Computed values

ScInAl2O6 [R3], neutral Al-on-In antisite, 40-atom cell; PBEsol; average outward breathing displacement of the defect's nearest neighbours: -0.159 Å; max. displacement of host atoms: 0.222 Å
Al2GaInN4 [I-4], (100) surface plane, 11.5 Å film; rVV10; electron affinity (EA): 4.62 eV
Fe3Pt2Ni [C2/m]; PET-OMat-S (machine-learned potential); VRH shear modulus G: 74.43 GPa; Young's modulus (Voigt–Reuss–Hill average): 196.0 GPa; maximum zone-centre phonon frequency ω_max of the modelled cell: 244.0 1/cm; E_mix (ref. NiFe and PtFe, both R-3m): -9.623 meV per atom; ν_VRH: 0.316; aggregate compressional wave velocity VP: 4.627 km s⁻¹
TaNbSi2 [Pmm2], Si-site As (As_Si) (next to 2 Nb, 6 Si and 4 Ta), 25% As; PBEsol; density of states within about 0.4 eV of the Fermi energy: 0.492 states/eV per atom
AlB2-type ScB2 [P6/mmm], (11-20) surface, 6.3 Å film; PBEsol; average nearest-neighbor distance ⟨dNN⟩: 1.942 Å; height difference between the highest and lowest nuclei in the film: 4.900 Å; minimum nearest-neighbour distance: 1.628 Å
YNbO4 [P21], (100) surface, 15.3 Å film; PBE; calculated lowest direct bandgap: 2.714 eV; vs experiment: bulk YNbO4 (monoclinic fergusonite, C2/c): band gap = 4.55 eV (powder, UV-vis diffuse reflectance)
Ir3CoTi4Sb4 [P-43m]; mBJ; calculated energy band gap: 1.16 eV
PtCoW2P2 [Pmn2_1], (100) surface plane, 5.9 Å film; PBE; electron work function: 4.94 eV
rutile SnO2 [P42/mnm], (001) surface, 4.8 Å film; r2SCAN (remark: doubtful: it includes the strain energy of another functional's geometry); surface formation energy: 2.32 J/m^2
Nb2CSn MAX phase; PBEsol; density of states within about 0.4 eV of the Fermi energy: 0.479 states/eV per atom
NbSe2 [R-3m], ultrathin sheet, 1 layer; optB88-vdW; enthalpy of formation: -0.74 eV/atom
MgGeO3 [C2/m]; PBEsol; cell volume per atom: 10.2 A^3/atom; vs experiment: MgGeO3 (C2/c): volume = 10.88 Å³/atom (293 K, diffraction)